Computed values

PBE+SOC gives Co in Fm-3m a net spin moment of 1.7 μB per atom. In the lab, it shows a saturation moment per atom of 1.7 μB (close-packed cubic). DFT-PBE gives CdGeN₂ in P3m1, trigonal an a of 3.327 angstrom, a c of 5.825 angstrom, a ρ_calc of 6.337 g/cc and a mean nearest-neighbor separation of 1.950 angstrom. DFT-PBEsol predicts that AuO₂ in Fd3̄m, cubic (remark: doubtful: it includes the strain energy of another functional's geometry) has a relative total energy (Cmcm phase taken as zero) of 64.77 meV/atom. DFT-r2SCAN predicts that open-framework Si (Si24) (-2.25% (001) biaxial strain) has a calculated minimum direct band gap of 0.686 eV. Experimentally, unstrained Si (Cmcm) has a smallest direct gap of 1.39 eV (powder, optical absorption edge). DFT-PBE predicts that a sheet of HfPtSe4 has a mean nearest-neighbor separation of 2.585 angstrom, a thickness excluding van der Waals radii of 3.164 angstrom, an a of 3.764 angstrom, a b lattice parameter of 6.247 angstrom and an average distance from the Hf site to its 6 nearest neighbors of 2.687 angstrom. DFT-PBEsol predicts that Co₂Pd₂SiGe in P3m1, trigonal (uniaxial [0001] strain of -2.25%) has a mean transverse normal strain of 0.671 %. DFT-r2SCAN gives CsTlCl₃ in Fm3̄m, cubic (uniaxial [111] strain of -2%) a cell volume per atom of 35 Å³/atom. DFT (LDA) gives FeCoPtNi in Pmmm, orthorhombic (+1.6% (010) biaxial strain) a calculated E_gap of 0.0 eV. PET-OMat-S (machine-learned potential) gives Ti₃Te₄ in C2/m, monoclinic (+1% (001) biaxial strain) a cell volume per atom of 25 Å³/atom. HSE06@PBE predicts that Zn2SnGeO6 in R3 has a calculated E_gap of 3.9 eV. DFT-PBE gives KLiNb₂O₆ in R32, rhombohedral a heat of formation of -2.5 eV atom⁻¹. MACE-MPA-0 (machine-learned potential) gives FeNiBi₂ in Cmmm, orthorhombic (uniaxial [100] strain of +2.4%) an energy difference ΔE with respect to the unstrained lattice of 2.136 meV/atom and a uniaxial stress σ (positive in tension) of 1.330 GPa. DFT-PBEsol predicts that NaFeSn₂O₆ in C2/c, monoclinic (-1.6% (001) biaxial strain) (remark: not the ground state) has a net spin moment of 0.5 μB per atom. PBE+D3(BJ) predicts that tetragonal SiS₂ in I4̄2d, tetragonal (+1.5% (001) biaxial strain) has a softest optical mode frequency at q = 0 (negative if unstable) of 130.5 cm-1. DFT-PBEsol predicts that ZnSiO3 in Imm2 (started as Cm) has a softest optical mode frequency at q = 0 (negative if unstable) of 106.3 cm-1, a direction-averaged optical dielectric constant of 4.113 and a n_∞ (orientational average) of 2.028. Measurements on ZnSiO3 (amorphous) find a refractive index of 1.65 (at 589 nm). DFT-PBEsol predicts that Hg3SeTe2 in C2221 has a cell volume per atom of 33 Å³/atom. PBE+U predicts that CaLa₂FeO₆ in R3̄, rhombohedral (uniaxial [0001] strain of -0.5%) has a largest atomic spin magnetic moment of 3.729 μ_B. AM05 predicts that SrAl₄ in I4/mmm, tetragonal has a softest optical mode frequency at q = 0 (negative if unstable) of 73.27 cm-1. SevenNet-l3i5 (machine-learned potential) predicts that In₂GaAlSb₄ in R3m, rhombohedral has a c44 of 12.42 GPa, a Hill-averaged Poisson ratio of 0.319, a Vickers hardness (empirical model) of 2.203 GPa, a polycrystalline longitudinal elastic wave velocity v_l of 3.295 km/s, a transverse acoustic velocity v_T in polycrystalline form of 1.699 km/s and a Debye temperature derived from elastic moduli of 175.9 K. DFT (LDA) gives LaScAl2O6 in R32 a softest optical mode frequency at q = 0 (negative if unstable) of -208.3 cm-1, a direction-averaged optical dielectric constant of 4.719, a n_∞ (orientational average) of 2.172 and a refractive index difference n_e − n_o of -0.042. DFT-PBE predicts that LaMnAu₂ in P4/mmm, tetragonal (+2% (001) biaxial strain) has a net spin moment of 1.0 μB per atom. WC gives Sn₅GeSi₄ in Imm2, orthorhombic (remark: doubtful: it includes the strain energy of another functional's geometry) a heat of formation of 0.1 eV atom⁻¹. MACE-MPA-0 (machine-learned potential) gives Hf2NbTi3C6 in C2/m (-1.2% biaxial strain in the (001) plane) an energy difference ΔE with respect to the unstrained lattice of 6.393 meV/atom and an avg. in-plane stress (+ = tension) of -7.775 GPa. DFT-PBEsol predicts that Li in Fm-3m (+1% biaxial strain in the (111) plane) has a DOS within ~0.2 eV of E_F of 0.498 states/eV per atom, a ⟨v_F⟩ of 7.970 10⁵ m/s, an energy difference ΔE with respect to the unstrained lattice of 0.483 meV/atom and an avg. in-plane stress (+ = tension) of 0.331 GPa.